Formula & Symmetry & Case & lab value & Method & Remark & Result \\
\hline
In$_2$Y$_3$Al$_3$N$_8$ & Pm, #6 & - & - & DFT-PBE & - & volumetric mass density 4.978 g/cm3; average nearest-neighbour interatomic distance 2.025 Å; a-axis lattice constant 6.277 Å; lattice constant b 3.479 Å; lattice parameter c 10.53 Å; interaxial angle β in the conventional cell 90.57 deg \\
Ru$_3$NiSi$_8$ & Pmmm, #47 & - & - & MACE-MPA-0 (machine-learned potential) & doubtful: it relaxed to a cell whose proportions differ from the given one's by over 8% & lowest ω$_{opt}$(Γ) (< 0 if imaginary) 39.51 1/cm \\
Na3CuO3 & P42/mnm & +0.75% biaxial strain in the (110) plane & unstrained Na3CuO3 (Cmce): volume = 12.85 Å³/atom (diffraction) & SevenNet-0 (machine-learned potential) & - & volume per atom 13.9 Å^3/atom \\
PdPtSbP & P3m1, #156 & - & - & PET-OMAD-S (machine-learned potential) & - & E$_f$ -0.31 eV/atom \\
ordered Sc$_{0.5}$Ga$_{0.5}$N & R-3m, #166 & +1.5% axial strain in the [0001] direction & - & DFT-PBEsol & - & hole effective mass (harmonic mean over directions) 0.572 m0 \\
Hf$_3$MoTi$_2$N$_6$ & C2/m, #12 & - & - & DFT-PBEsol & - & density of electronic states g(E) within roughly 0.4 eV on either side of the Fermi level 0.422 states/eV per atom \\
CoNiCu & P3m1, #156 & - & - & EAM (force field) & without LO-TO splitting & highest phonon wavenumber at q = 0 (without LO–TO splitting) 271 1/cm \\
Ag$_3$Cu$_3$Bi$_2$ & Pmm2, #25 & in the Ag$_3$Cu$_3$Sn$_2$ lattice & - & DFT-PBE & - & calculated energy band gap 0.00 eV \\
cubic Li3Bi & Fm-3m & - & - & DFT-r2SCAN & - & volume per atom 19.0 Å^3/atom \\
LiIn$_3$ & P6$_3$/mmc, #194 & - & - & DFT-r2SCAN & - & calculated energy band gap 0.00 eV \\
Pb$_3$Ti$_2$SnO$_9$ & P4/mmm, #123 & external pressure of 3 GPa & - & HSEsol & - & calculated direct gap E$_g$,dir 2.887 eV \\
SnO$_2$ & P6$_3$mc, #186 & - & SnO2 (phase not stated): band gap = 3.5 eV (before swift heavy ion irradiation) & HSEsol & - & calculated energy band gap 3.02 eV \\
Mg$_2$HgSeTe$_2$ & I-4m2, #119 & +2.4% isotropic strain within the (001) plane & - & DFT-PBE & without LO-TO splitting & highest phonon wavenumber at q = 0 (without LO–TO splitting) 255 1/cm \\
ordered BaZr$_{0.5}$Ti$_{0.5}$O$_3$ & Fm-3m, #225 & -1.5% axial strain in the [111] direction & unstrained BaZr0.5Ti0.5O3 (alloy, Pm-3m): band gap = 3.3 eV (diffuse reflectance) & DFT-r2SCAN & - & calculated energy band gap 2.76 eV \\
Na3SbS4 & I-43m & +1% uniaxial strain along [111] & - & GW (G0W0 from PBE) & - & calculated energy band gap 3.37 eV \\
TaHf$_2$VC$_2$ & Cm, #8 & in the TaNb$_2$VC$_2$ lattice & - & DFT-PBEsol & - & density of electronic states g(E) within roughly 0.2 eV on either side of the Fermi level 0.906 states/eV per atom \\